Computed values

SevenNet-0 (machine-learned potential) gives tetragonal Zr2N2O [No. 139] a Hill shear modulus of 27.47 GPa, an E_Hill of 77.04 GPa, an elastic tensor component C11 of 147.2 GPa, an elastic tensor component C12 of 107.9 GPa, an elastic tensor component C13 of 118.7 GPa and an elastic tensor component C33 of 242.6 GPa. PET-OMat-S (machine-learned potential) predicts that H_i⁰ in monoclinic Cd5ZnTe6 [No. 6] (24-atom supercell, elemental reference states) (remark: doubtful) has a defect formation energy of 1.34 eV. Experimentally, PtSe2 (layered 1T, P-3m1) has a band gap of 1.8 eV (monolayer, scanning tunneling spectroscopy). r²SCAN+rVV10 predicts that a 2D sheet of rhombohedral PtSe2 [No. 166] (3-layer slab) has a computed energy band gap of 0.57 eV. PBEsol+SOC predicts that the (0001) surface of trigonal CoNi2 [No. 164] (slab thickness = 12.0 Å) has a net spin moment of 1.01 μ_B/atom. MACE-MPA-0 (machine-learned potential) gives monoclinic TaPd2Au6 [No. 12] a lowest zone-center optical phonon frequency (negative if imaginary) of 62.22 cm^-1. PET-OMAD-S (machine-learned potential) predicts that GaAlPSb [Cm] has an atomic volume of 24.2 Å³ per atom. WC gives Hf_Ti in rhombohedral Ti2Co3Ni [No. 166] (1 in every 8 substituted) (remark: doubtful: it includes the strain energy of another functional's geometry) a substitution energy of 0.19 eV. PET-OMat-S (machine-learned potential) predicts that V_B⁰ in tetragonal LaCoBC [No. 129] (32-atom supercell, elemental reference states) has a defect formation energy of -1.33 eV. HSE06 gives a (10-10) surface slab of PdAuSb2 (≈15 Å thick, Sb → As substitution at the outermost Sb sites) a mean density of states in a window of roughly ±0.2 eV centred on EF of 0.373 states/eV per atom. r2SCAN predicts that Nb3MoN4 [P-6m2] has a mean density of states in a window of roughly ±0.4 eV centred on EF of 0.317 states/eV per atom. MACE-MPA-0 (machine-learned potential) gives the (010) surface of monoclinic MnPdTe4 [No. 12] (slab thickness = 6.0 Å) a surface energy σ of 0.46 J m⁻². HSE12s predicts that the (010) surface of monoclinic Ca3Zn2Si4 [No. 12] (slab thickness = 4.1 Å) has a mean density of states in a window of roughly ±0.2 eV centred on EF of 0.527 states/eV per atom. r2SCAN gives Li_Ga in hexagonal TiMo2GaC2 [No. 194] (1 in every 8 substituted) a cell length a of 2.988 Å, a c lattice constant of 18.65 Å, a ⟨dNN⟩ (dopant site, 12-fold coordination) of 2.887 Å and a ΔV/V (per-atom volumes) of -0.025 %. vdW-DF2 predicts that the (001) surface of monoclinic Pt5PdCu6 [No. 10] (slab thickness = 6.5 Å) has a mean density of states in a window of roughly ±0.2 eV centred on EF of 0.903 states/eV per atom. r2SCAN gives Se substituting for N (site 1 of 3) in TaW4N5 [P-6m2] (1 in 20) a cell length a of 2.866 Å, a c lattice constant of 15.56 Å, a ⟨dNN⟩ (dopant site, 6-fold coordination) of 2.619 Å and a ΔV/V (per-atom volumes) of 7.446 %. HSE06 gives hexagonal W3CoNiAl3 [No. 190] (remark: doubtful: it includes the strain energy of another functional's geometry) a ΔEf of 0.20 eV per atom. r2SCAN predicts that a 2D sheet of HfVS2Se2 has a cell length a of 3.534 Å, a lattice constant b of 6.146 Å and a geometric thickness (center to center of the outermost atoms) of 3.117 Å. optB86b-vdW predicts that Pb_Ge in half-Heusler TiPtGe (1 in every 8 substituted) (remark: doubtful: it includes the strain energy of another functional's geometry) has a substitution energy of 1.45 eV. LDA predicts that Cd_Sn in hexagonal Ca3CoIn3Sn2 [No. 189] (1 in every 6 substituted) has a mean density of states in a window of roughly ±0.4 eV centred on EF of 0.592 states/eV per atom. PBEsol gives Na3AsS4 [Pmn21] a 50th-percentile optical transition energy of 6.278 eV. HSE06 gives monoclinic LaCu6In6 [No. 12] a mean density of states in a window of roughly ±0.4 eV centred on EF of 0.222 states/eV per atom. PBEsol gives hexagonal Zr12Ir2Te3Se [No. 174] a mean density of states in a window of roughly ±0.4 eV centred on EF of 0.697 states/eV per atom and an E_mix (ref. Zr6IrTe2 and Zr6IrSe2, both P-62m) of 5.165 meV atom⁻¹. MACE-MPA-0 (machine-learned potential) gives V_Rh⁰ (site 2 of 2) in hexagonal CrMnRh6 [No. 187] (24-atom supercell, elemental reference states) a defect formation energy of 1.92 eV. LC-ωPBE gives tetragonal Cs2CaCl2I2 [No. 139] a computed largest Eg near the Fermi energy of 10.45 eV and a computed HOMO-LUMO gap of 10.45 eV.